Calculated properties

crystal	symmetry	system	method	remark	net spin moment [μB per atom]	observed
NbNi9Zn2	P4/mmm	-	DFT-PBE	-	0.1	-
MoCoNi2	Pmmm	-	DFT-PBEsol	not the ground state	0.0	-
BaCaMn2O6	P4/mmm	+1% biaxial strain in the (001) plane	DFT-PBE	not the ground state	0.6	-
La3FeAl2O9	P4/mmm, No. 123	-	DFT-r2SCAN	-	0.2	-
infinite-layer CaFeO2	P4/mmm, No. 123	in the CaCuO2 lattice	DFT-PBE	-	0.7	-
Co2IrAl	Immm	-	DFT-PBEsol	-	0.8	-
Ba5Ni4NO13	Pm, No. 6	-	PBE+U	-	0.2	-
orthorhombic CrVO4	Cmcm, No. 63	uniaxial ε_[001] = -1.5%, ε⊥ = 0	PBE+U	-	0.5	-
MnNiAl	P63/mmc	+2% uniaxial strain along [1-100]	revPBE	-	1.1	-
RbMnSn3O8	Cm, No. 8	-	PBE+U	-	0.3	-
EuPd4Bi12	Im-3, No. 204	-	PBE+U	-	0.4	-
kappa-Fe3AlC	Pm-3m, No. 221	-	DFT-PBEsol	-	0.6	-
VSeTe	P-6m2, No. 187	in the MoSeTe lattice	DFT (LDA)	-	0.2	-
KEuHfCrO6	F-43m, No. 216	-	DFT-PBEsol	-	0.8	-
CdMnTi2O6	R3, No. 146	-	PBE+rVV10L+U	-	0.5	-
FeNi	Pm-3m, No. 221	-	DFT-PBE	-	1.8	Fe0.5Ni0.5 (alloy, Fm-3m): saturation moment per atom 1.65 μB (magnetisation)
Rb3Mn8O17	Cm	-	DFT-r2SCAN	-	0.9	-
Fe2CoCu	P2/m, No. 10	biaxial ε∥ = +3.6%, (001) plane	DFT-PBEsol	-	1.7	-
Cr2AlNbSe6	R3, No. 146	biaxial ε∥ = -0.75%, (0001) plane	DFT-r2SCAN	-	0.4	-
Fe5Co3Pd2	P4/mmm, No. 123	-	DFT-r2SCAN	-	2.1	-
FeMn3PtNi3	P-4m2, No. 115	-	DFT-PBE	-	1.9	-
TiBr3	-	nanosheet, in the TiCl3 lattice	DFT-PBEsol	-	0.2	-
MgGd	Pm-3m, No. 221	in the MgSc lattice	DFT-PBEsol	-	3.7	-
MnRh2O4	Fd-3m, No. 227	-	PW91	-	0.0	-